Computed values

[r2SCAN] orthorhombic ordered Ge₀.₇₅Si₀.₂₅ (#25), In-for-Ge substitution (next to 4 Ge), on 1 of 24 sublattice sites: unit-cell edge length a = 3.944 angstrom, b lattice parameter = 6.577 angstrom, c lattice constant = 6.891 angstrom, mean distance between the dopant and its 4 nearest neighbours = 2.577 angstrom, ΔV/V (per-atom volumes) = 1.386 %
[r2SCAN] 6H-barium ruthenium trioxide (#194): unit-cell edge length a = 5.720 angstrom, c lattice constant = 14.01 angstrom [experiment: a = 5.716, c = 14.057 Å (6-layer polytype, synchrotron X-ray powder diffraction)]
[r2SCAN] In2GaAl3N6 (Pm), Si substituting for N (site 2 of 6), 4.17% Si: unit-cell edge length a = 4.649 angstrom, b lattice parameter = 3.234 angstrom, c lattice constant = 9.967 angstrom, mean distance between the dopant and its 4 nearest neighbours = 2.357 angstrom, ΔV/V (per-atom volumes) = 2.968 %
[r2SCAN] Pd6BBi2 (Fm-3m): unit-cell edge length a = 8.425 angstrom, density ρ = 11.86 g/cm3, mean NN distance = 2.308 angstrom, shortest interatomic contact = 2.117 angstrom